Formula, Symmetry, Case, Theory, Remark, Result, measured
VPSe, Immm, -, PBEsol+DMFT, -, maximum long-time d-shell magnetic moment in the paramagnetic phase 0.336 Bohr magnetons; largest instantaneous d-shell magnetic moment 1.835 Bohr magnetons; quasiparticle mass renormalization 1.310, -
PtSi2, "Fm-3m, no. 225", -, LDA, without LO-TO splitting, maximum zone-center phonon frequency (no LO-TO splitting) 305 cm^-1, -
NaYOsH6, "F-43m, no. 216", -, GGA-PBEsol, -, low-frequency dielectric constant 11.7, -
YPt2Zn, "I4/mmm, no. 139", -, BEEF-vdW, -, formation energy -0.87 eV per atom, -
Ba2LaNbO6, "I4/m, no. 87", -, r²SCAN, without LO-TO splitting, maximum zone-center phonon frequency (no LO-TO splitting) 768 cm^-1, -
Ag2TeI4, "I4/m, no. 87", +0.8% (100) biaxial strain, LDA, -, theoretical minimum direct energy gap 1.445 eV, -
Ag2AlBTe2Se2, "C2, no. 5", -, GGA-PBEsol, doubtful, average ε∞ 9.503; orientationally averaged refractive index in the long-wavelength limit 3.083, -
Nb2WMoC4, P3m1, -, PET-OMat-S (machine-learned potential), -, formation energy -0.19 eV per atom, -
β-magnesium silver antimonide, "P4/nmm, no. 129", +0.75% (100) biaxial strain, SCAN+rVV10, -, theoretical bandgap 0.00 eV, unstrained MgAgSb (I-4c2): band gap = 0.16 eV (estimate from experiment)
BaPdAlSi2, "I4mm, no. 107", -, GGA-PBEsol, -, V/N 20.1 Å3/atom, -
LiBaAs, "P6_3/mmc, no. 194", -, PET-MAD-S 1.6 (machine-learned potential), -, isotropic shear modulus μ (Hill approximation) 29.85 GPa; E_VRH 70.77 GPa; elastic stiffness c11 82.08 GPa; elastic stiffness c12 15.29 GPa; elastic stiffness c13 19.48 GPa; elastic stiffness c33 65.82 GPa, -
EuMg2Au, "Cmcm, no. 63", -, GGA-PBEsol, -, electronic density of states near the Fermi level (within about 0.4 eV) 1.830 states/eV per atom; spin polarisation in the vicinity of the Fermi level 71.98 %; highest spin moment of any atom 6.795 Bohr magnetons, -